SrSi2-type BaSi$_2$, +2% biaxial strain in the (111) plane, other dimensions held by PBEsol (remark: without LO-TO splitting) => highest optical phonon frequency at Γ 350 cm-1 [experimental value: BaSi2 (orthorhombic, Pnma): highest zone-centre phonon = 486 cm⁻¹ (film, Raman microscopy)]
LiSrSb (P4/nmm, no. 129) by PET-MAD-S 1.6 (machine-learned potential) => softest optical mode frequency at q = 0 (negative if unstable) 81.17 cm-1
CaAu$_5$ (P6/mmm, no. 191) by WC => mean density of states in a window of roughly ±0.2 eV centred on E$_F$ 0.314 states/eV per atom
Li$_3$Sc$_3$Ag$_3$AlGa$_2$ (Imm2, no. 44) by rev-vdW-DF2 (remark: doubtful: it includes the strain energy of another functional's geometry) => excess enthalpy over a mechanical mixture of F$\bar{4}$3m LiScAgAl and F$\bar{4}$3m LiScAgGa -0.059 meV per atom